Computed values

Compound	Space group	Case	Method	Remark	Result	measured
calcite-type FeBO3	R-3c	-	HSE06+D3	D3 may have made this false	highest phonon at Γ with LO-TO splitting 1405 cm⁻¹	-
LiZnPO4	Cc	-	revPBE	-	electronic permittivity 2.63	-
Na2CdGe2S6	Cc, monoclinic	structure from r2SCAN relaxation	r2SCAN0	-	calculated band gap 4.4 eV	-
double perovskite Sr2CaWO6	P21/c, monoclinic	-	r²SCAN	-	cohesive energy 6.12 eV per atom	-
BaV2O5(SeO3)	Pnma, orthorhombic	-	r2SCANh	-	volume 14 Å³ per atom	volume 14.02 Å³/atom (296 K, diffraction)
MnGa4	Im-3m	-	r2SCANh	-	Debye temperature 390 K	Debye temperature 389 K (cubic PtHg4 type, calorimetric, relaxation calorimetry)
Ni3TeO6	R3, rhombohedral	r2SCAN+U relaxed structure	CAM-B3LYP	-	calculated least direct gap 6.57 eV	band gap 2.6 eV (single crystal, optical transmittance)
C15 HfV2	Fd-3m, cubic	-	revTPSS	-	formation energy 0.0 eV per atom	-